| crystal | space group | case | experiment | theory | remark | result |
|---|---|---|---|---|---|---|
| ordered Cd₀.₅Zn₀.₅O | P3m1 | - | - | MACE-MPA-0 (machine-learned potential) | - | average volume per atom 14.6 A^3/atom |
| Nb1 O6 Pb2 Ru1 | P4/mmm | external pressure of 1.5 GPa | - | PBEsol | - | net magnetization 0.04 μ_B/atom |
| Li5FeGe2O8 | C2 | - | - | PBE+U | - | average volume per atom 11.6 A^3/atom |
| Cu1 Mn1 Se2 | P3m1 | - | - | PBE | - | ΔHf -0.28 eV per atom |
| TaHfN | P31m | - | - | LDA | - | density of states within about 0.2 eV of the Fermi energy 0.395 states/eV per atom |
| Hf1 N6 Ti3 Zr2 | P3m1 | +1% (11-20) biaxial strain | - | SevenNet-0 (machine-learned potential) | - | E_strained − E_unstrained 2.632 meV per atom; ⟨σ∥⟩ (tension positive) 3.849 GPa |
| AlGaN2 | P3m1 | - | - | rev-vdW-DF2 | - | me* 0.21 m₀ |
| epsilon-iron monosilicide | P2₁3 | uniaxially strained by -4.5% along [111] | unstrained FeSi (cubic FeSi (B20), P213): smallest direct gap = 0.07 eV (single crystal, 7 K, spectroscopic ellipsometry) | PBEsol | doubtful: the gap is so narrow that the bands may be crossed or inverted | calculated minimum direct band gap 0.099 eV |
| Al1 La1 O6 Sc1 Y1 | R3 | - | - | PBE | - | lowest zone-centre optic mode frequency (negative when imaginary) 119.1 cm^-1 |
| MoO3 | Cmcm | +1.2% uniaxial strain along [001] | - | rev-vdW-DF2 | - | E_strained − E_unstrained 1.498 meV per atom; σ_uniaxial (tensile > 0) 3.196 GPa |
| ordered Hf₀.₅Ti₀.₅Te₂ | - | 2D sheet | - | HSE06 | doubtful: this k-mesh is coarse for a metal | WF 4.74 eV |
| O6 Sc1 Y3 | R3 | - | - | LDA | - | calculated minimum direct band gap 4.591 eV |
| rutile zinc fluoride | P4₂/mnm | - | - | LDA (VWN) | doubtful | direction-averaged hole mass mh (harmonic mean) 3.150 m₀ |
| sodium magnesium fluoride | Cmcm | initial space group Cmcm | NaMgF3 (Pnma): formation enthalpy = -1716 kJ/mol (298 K) | LDA | doubtful: it includes the strain energy of another functional's geometry | ΔHf -3.46 eV per atom |
| Ag1 H2 N1 | P4₂/ncm | - | - | PBE+D3(BJ) | without LO-TO splitting | top zone-centre optical mode 3257 cm^-1 |
| Ba1 Bi1 Ni1 O6 Sr1 | F-43m | - | - | MACE-MPA-0 (machine-learned potential) | - | average volume per atom 14.3 A^3/atom |